Calculated properties

According to HISS, Fe5Zn (Cmmm) (remark: doubtful: it relaxed to a cell whose proportions differ from the given one's by over 8%) has an average volume per atom of 13.3 A^3/atom.

According to PET-OMat-S (machine-learned potential), Hf3FeCu (Fmmm) has an average volume per atom of 18.2 A^3/atom.

At the r2SCAN level, NbWPtCu (Pmm2, no. 25) (under 16 GPa) shows an average volume per atom of 14.2 A^3/atom.

According to r2SCAN+rVV10, ordered SnS0.75Se0.25 (Amm2, no. 38) (under 6 GPa) has an average volume per atom of 22.0 A^3/atom.

At the r2SCAN+rVV10 level, BAl3N3Sb (P3m1, no. 156) shows an average volume per atom of 13.4 A^3/atom.

According to PET-OMAD-S+D3(BJ) (machine-learned potential), GaB3N4 (Imm2) (at 2 GPa) has an average volume per atom of 9.7 A^3/atom.

At the HSE06 level, Hf2TiNi4Ge4 (Immm, no. 71) (uniaxially strained by +1.6% along [010]) shows an average volume per atom of 14.5 A^3/atom.

At the MACE-MPA-0 (machine-learned potential) level, Ba2LuRuO6 (Fm-3m, no. 225) (initial space group: Fm-3m) shows an average volume per atom of 14.6 A^3/atom. When it is measured, the volume is 14.15 Å³/atom (diffraction).

According to r2SCAN+SOC, AuCu2Hg (I-4m2, no. 119) has an average volume per atom of 15.3 A^3/atom.

At the SCAN level, BaBi2HfO6 (R3, no. 146) shows an average volume per atom of 16.1 A^3/atom.

According to r2SCAN+D3(BJ), CO2 (Pbcn) (at 4 GPa) has an average volume per atom of 11.4 A^3/atom. In experiments on CO2 (Pa-3) at ambient pressure, the volume is 14.82 Å³/atom (150 K, diffraction).

At the r2SCAN level, V3Se4 (P-1, no. 2) (uniaxially strained by -1.5% along [001]) (remark: doubtful: it relaxed to a cell whose proportions differ from the given one's by over 8%) shows an average volume per atom of 19.5 A^3/atom. Experimentally, unstrained V3Se4 (C2/m) has a volume of 18.24 Å³/atom (diffraction).

At the PBEsol level, LuAgCuAl (F-43m, no. 216) shows an average volume per atom of 17.0 A^3/atom.

At the PBEsol level, Zr3NbAl2C2 (P3m1, no. 156) (-1% isotropic strain within the (0001) plane) shows an average volume per atom of 16.0 A^3/atom.

According to PET-OMat-S (machine-learned potential), In2Si2O7 (Fd-3m, no. 227) has an average volume per atom of 9.9 A^3/atom. In experiments on In2Si2O7 (C2/m), the volume is 11.89 Å³/atom (300 K, diffraction).

At the PBEsol level, B2SbAs (Cm) (+3% uniaxial strain along [100]) shows an average volume per atom of 16.0 A^3/atom.

At the HSE06 level, Al6N5As (R3, no. 146) (+1% isotropic strain within the (0001) plane) shows an average volume per atom of 12.1 A^3/atom.

At the HSE12s+SOC level, Hf3VCo2Ge3 (Amm2, no. 38) shows an average volume per atom of 15.9 A^3/atom.

According to HSE03, Cu8In3Sn (R3m) has an average volume per atom of 15.3 A^3/atom.

According to PBEsol, Zr2TiNi4Si4 (Imm2, no. 44) has an average volume per atom of 13.5 A^3/atom.

According to r2SCAN+rVV10, Co3AgAl4 (P3m1, no. 156) has an average volume per atom of 13.7 A^3/atom.

At the r2SCAN level, Sr2Tl2Se5 (Ima2, no. 46) shows an average volume per atom of 31.3 A^3/atom.

At the LDA level, hexagonal RhB shows an average volume per atom of 9.8 A^3/atom.

According to PET-OMAD-S+D3(BJ) (machine-learned potential), SbOBr (P4/nmm) (+3% biaxial strain in the (001) plane) (remark: doubtful: it relaxed to a cell whose proportions differ from the given one's by over 8%) has an average volume per atom of 18.7 A^3/atom.